Computed values

EAM (force field) predicts that body-centered cubic tantalum has a cell volume per atom of 18.0 Å³ per atom. When it is measured, the volume is 18.06 Å³/atom (diffraction).
EAM (force field) gives the (010) Cu1 Mg2 surface [Fddd, orthorhombic] (6.7 Å thick) a γ_surf of 0.66 J m⁻².
DFT-PBE predicts that B1 In1 P2 [R3m, rhombohedral] has a lowest optical phonon frequency at Γ (imaginary shown as negative) of 89.55 cm⁻¹.
DFT (LDA) gives a substitutional In impurity at the Cd site (In_Cd) (site 6 of 6) in Cd6 S3 Se1 Te2 [P3m1, trigonal] (site fraction 1/18) (remark: doubtful) a total magnetization of the cell of 0.357 μ_B and a largest on-site spin moment of 0.043 μ_B.
DFT (LDA) gives the (001) surface of Hf3Zr2 [C2/m] (21.7 Å film) a work function of 3.31 eV.
DFT-PBEsol predicts that zinc-blende gallium phosphide has a cell parameter a of 5.435 angstrom, a crystallographic density Dx of 4.165 g cm⁻³, an average nearest-neighbor distance ⟨dNN⟩ of 2.354 angstrom and a shortest interatomic distance of 2.354 angstrom. Measurements on GaP (F-43m) find a = 5.451 Å (zincblende, 300 K) and a density of 4.13 g/cm³ (theoretical density).
PBE0@PBE predicts that the (11-20) Ag2 Ba1 S2 surface [P-3m1, trigonal] (6.5 Å thick) has a computed minimum direct energy gap of 2.905 eV.
WC predicts that Cu2 Ir1 O6 Os1 [R-3, rhombohedral] (remark: doubtful: it includes the strain energy of another functional's geometry) has a mixing energy relative to CuOsO3 and CuIrO3 in the R-3c structure of -14.77 meV per atom.
DFT-PBEsol gives Au1 Cr1 S2 [R-3m, rhombohedral] a computed largest eigenvalue gap in the neighborhood of the Fermi level of 0.439 eV and a computed ε(lowest unoccupied) − ε(highest occupied) of 0.439 eV.
DFT-PBEsol predicts that a sheet of In4TeSe2S (remark: doubtful: it includes the strain energy of another functional's geometry) has a ΔHf of -0.42 eV/atom.
DFT-HSE06 predicts that a 2D form of Hf1 Se1 Te1 has an EA of 4.82 eV.
DFT-PBEsol predicts that the (11-20) WC-type niobium nitride surface [P-6m2, hexagonal] (7.3 Å thick) has a density of electronic states g(E) within roughly 0.2 eV on either side of the Fermi level of 0.566 states/eV per atom.
DFT-PBEsol gives Co1 Si1 V1 [F-43m, cubic] a computed largest eigenvalue gap in the neighborhood of the Fermi level of 0.536 eV and a computed ε(lowest unoccupied) − ε(highest occupied) of 0.536 eV.
DFT-PBEsol predicts that the (001) Al3 Ir1 Rh2 surface [C2/m, monoclinic] (12.6 Å thick) has a work function of 5.02 eV.
DFT-PBE predicts that the (10-10) surface of TiNbAlC [P-3m1] (8.0 Å film) has a density of electronic states g(E) within roughly 0.2 eV on either side of the Fermi level of 0.635 states/eV per atom.
DFT-r2SCAN gives a neutral W-on-Te antisite (site 5 of 7) in WMo3SeTe7 [P3m1] (36-atom cell) (remark: doubtful) a total magnetization of the cell of 0.366 μ_B and a largest on-site spin moment of 0.074 μ_B.
PW91 predicts that the (11-20) C3 Si1 surface [R3m, rhombohedral] (7.1 Å thick) has a work function of 4.95 eV.
DFT-PBEsol gives Co6 Fe2 Ni1 Si3 [P-3m1, trigonal] a ΔHf of -0.40 eV/atom.
DFT-PBE predicts that P1 Pt5 Zn1 [P4/mmm, tetragonal] has a cell parameter a of 3.920 angstrom and a lattice parameter c of 6.990 angstrom.
DFT-PBEsol predicts that P substituting for C (site 2 of 5) in CsBC7 [Amm2] (3.57% P) has a cell parameter a of 5.976 angstrom, a cell length b of 5.121 angstrom, a lattice parameter c of 8.877 angstrom, a doped-site bond distance d_avg, averaged over the 3 nearest neighbours of 1.701 angstrom and a relative change in volume per atom of 3.385 %.
RPBE gives a thin film exposing the (110) face of Al1 N2 Sc1 (roughly 8 Å in thickness, corresponding to a {100} face of the cubic parent) an ionisation energy of 3.36 eV.
DFT-PBEsol gives a neutral Si-site vacancy (V_Si) in Ge3 N8 Si3 [R-3m, rhombohedral] (28-atom simulation cell, with respect to the elemental phases) a formation energy of 9.80 eV.
PBE+D3 gives the (010) surface of Mg4CdO5 [Immm] (6.6 Å film) (remark: doubtful: it includes the strain energy of another functional's geometry) a γ_surf of 1.17 J m⁻².
HSE06@PBE predicts that Mg1 O2 Zn1 [P4/mmm, tetragonal] has a computed minimum direct energy gap of 4.569 eV. As measured, Mg1 O2 Zn1 (alloy, P63mc) has a band gap of 4.5 eV (film).